Sc2WO6 (P42/mnm, no. 136) / the study of doping limits (r2SCAN, against HSE06's band edges) / E_CBM − E_pin for n-type doping: 0.404 eV / p-type Fermi level limit above Ev: 1.68 eV
Pd13S2 (P-1, no. 2) / r2SCAN+rVV10 / bulk elastic modulus: 156 GPa
Ga2Ge2O7 (P21/c, no. 14) / DFT (r2SCAN) / formation energy per atom: -1.86 eV/atom
(031) CuAl7Ti8N16 surface (P-1, no. 2) / DFT (r2SCAN) / work function φ: 2.90 eV
Fe2Co3Ge (P-3m1, no. 164) / DFT (r2SCAN) / cell volume per atom: 11.6 Å³/atom
(01-13) hexagonal Sb2Te surface / r2SCAN+rVV10 / surface energy σ: 0.46 J/m^2
LuAl3C3 (P63/mmc, no. 194) / derived from HSE06, and from the study of doping limits (r2SCAN, against HSE06's band edges) / separation of the n-type and p-type Fermi-level pinning energies: 1.94 eV
MgZnSe2 (P-4m2, no. 115) / r2SCAN+rVV10 / formation energy per atom: -1.12 eV/atom
ScZrN (P-6m2), interstitial H / DFT (r2SCAN) / single-atom hydrogen binding energy in the host: 0.99 eV / volume occupied by a single inserted H atom: 4.2 Å³ / difference in total cell magnetic moment (with minus without one interstitial H atom): 0.77 Bohr magnetons
Ta2W2O11 (R-3m, no. 166), interstitial Na atom / a hydrogen-like model (on r2SCAN+rVV10's band mass) (remark: a hydrogen-like estimate) / depth of the donor charge transition level from the CBM: 0.02 eV / depth ΔE of the deepest defect level from the closer of Ec and Ev: 0.02 eV
Ti4Al2CN (P-3m1, no. 164) / DFT (r2SCAN) / bulk elastic modulus: 155 GPa; vs lab value: Ti2AlC0.5N0.5 (alloy, P63/mmc): bulk modulus 152 GPa (300 K, resonant ultrasound spectroscopy)
HfAu4 (Pnma, no. 62) / DFT (r2SCAN) / degree of elongation of the equilibrium particle shape: 1.01 / flatness of the Wulff construction: 1.02 / relative area of the most exposed facet family in the Wulff construction: 18 % / mean surface energy of the equilibrium morphology: 1.30 J/m^2 / formation energy of a 5 nm nanoparticle: -0.249 eV/atom / equilibrium morphology sphericity: 0.94
Li2Ni3Si3O10 (C2/c) / r2SCAN+U (remark: the magnetic order is undecided) / magnetization M: 0.11 μB per atom
(1-11) Sc3Zr4N8 surface (P-1, no. 2) / DFT (r2SCAN) / work function φ: 2.71 eV
MgGeTeO6 (P-31c, no. 163) / r2SCAN+rVV10 / bulk elastic modulus: 144 GPa
AgZn2O(BO3) (P21/c), element: O / DFT (r2SCAN) / surface oxygen vacancy formation energy: 3.04 eV
Ni3ZnSi2 (P1) / DFT (r2SCAN) / bulk elastic modulus: 191 GPa
AgCu2SbS4 (I-42m, no. 121) / the study of doping limits (r2SCAN, against HSE06's band edges) / E_CBM − E_pin for n-type doping: 0.03 eV / p-type Fermi level limit above Ev: -0.73 eV / min(n-type doping limit below CBM, p-type doping limit above VBM): -0.73 eV
(221) L21 MgNi2Sn surface, spin polarisation off / DFT (r2SCAN) / work function φ: 4.00 eV
(NH4)8(TeBr5Cl)(TeBr6)3 (P4mm, no. 99) / HSE06+D3 / calculated band gap with SOC: 2.21 eV / calculated density: 3.56 g/cm^3 / energy relative to competing phases: -1 meV/atom
GeTe (Pnma), (100) surface / r2SCAN+rVV10 / EA (semi-local DFT): 4.10 eV / ionisation potential from a semi-local functional: 4.50 eV; vs lab value: GeTe (R3m): electron affinity 4.2 eV (2e+20 carriers per cm³, from Al-Al2O3-GeTe junction, tunnelling)
Li4Hf3S8 (R-3m, no. 166) / r2SCAN+rVV10, without spin-orbit coupling, averaged at 300 K, over all directions / avg. mh*: 1.08 mₑ
Pt4Te3I4 (P-1) / HSE06+D3 / formation energy per atom: -0.26 eV/atom
Li2PtGe2 (Immm, no. 71) / DFT (r2SCAN) / formation energy per atom: -0.47 eV/atom